DFT-r2SCAN predicts that the Ta7B4C4 (0 0 1) surface [Immm] has an E_surf of 1.67 J/m^2. r2SCAN+rVV10 predicts that the (100) surface of Ti7NbN8 [Fm-3m] has an E_surf of 1.79 J/m^2. DFT-HSE06 gives ZnSnSbP [Cc] a theoretical smallest direct band-gap energy Eg,dir of 0.92 eV and a theoretical Eg (with SOC) of 0.85 eV. DFT-HSE06 predicts that barium hexafluorotitanate (BaTiF6) [R-3m] has a total magnetic moment per atom of 0.00 μB per atom. r2SCAN+rVV10 predicts that NaSr2IO6 [P21/c] has a formation energy of -2.09 eV atom⁻¹. As measured, ZnSnP2 (I-42d) has a band gap of 1.68 eV. DFT-HSE06 gives chalcopyrite zinc tin phosphide a theoretical smallest direct band-gap energy Eg,dir of 1.68 eV. DFT-r2SCAN predicts that the (11-2) surface of La2ZrO5 [C2/c] has an E_surf of 0.77 J/m^2. r2SCAN+rVV10 gives BaAu2Bi4 [P42/mnm] a bulk elastic modulus of 59 GPa.